GGA-PBE gives rock-salt lanthanum arsenide (Fm-3m) an atomic volume of 29.7 Å^3/atom. Experimentally, it has a volume of 28.72 Å³/atom (diffraction).

GGA-PBE gives spinel CdAl2O4 (Fd-3m) an atomic volume of 10.9 Å^3/atom.

EAM (force field) predicts that NiCu2 (Immm) has an atomic volume of 11.7 Å^3/atom.

PET-OMat-S (machine-learned potential) predicts that hcp scandium has an atomic volume of 24.7 Å^3/atom. Experimentally, it has a volume of 25.00 Å³/atom (diffraction).

GGA-PBEsol predicts that Ga4AlP4As (Imm2) has an atomic volume of 20.6 Å^3/atom.

MEAM (force field) gives MnFeNi (P3m1) an atomic volume of 11.7 Å^3/atom.

r²SCAN gives ordered PbSi1.5Ge2.5 (C2) an atomic volume of 24.8 Å^3/atom.

EAM (force field) predicts that Cu2ZrPd (P4/mmm) has an atomic volume of 14.9 Å^3/atom.

GGA-PBE predicts that CoAuSi2 (Pmn21) has an atomic volume of 14.3 Å^3/atom.

r2SCAN+D3(BJ) predicts that SnCuO2 (P4mm) has an atomic volume of 16.0 Å^3/atom.

SevenNet-l3i5 (machine-learned potential) predicts that silica (Cc) has an atomic volume of 15.8 Å^3/atom. Measurements on it find a volume of 14.74 Å³/atom (diffraction).

GGA-PBEsol gives HfTi2C3 (Immm) an atomic volume of 10.7 Å^3/atom.

GGA-PBEsol predicts that ordered Hf1.5Zr0.5WN3 (R3) has an atomic volume of 11.1 Å^3/atom.

GGA-PBE gives Ga4P3N (P3m1) an atomic volume of 18.5 Å^3/atom.

PET-OMAD-S+D3(BJ) (machine-learned potential) predicts that ordered In0.2Ga0.8Sb (R3m) has an atomic volume of 28.6 Å^3/atom.

GGA-PBEsol predicts that InGa2As3 (Imm2) has an atomic volume of 24.6 Å^3/atom.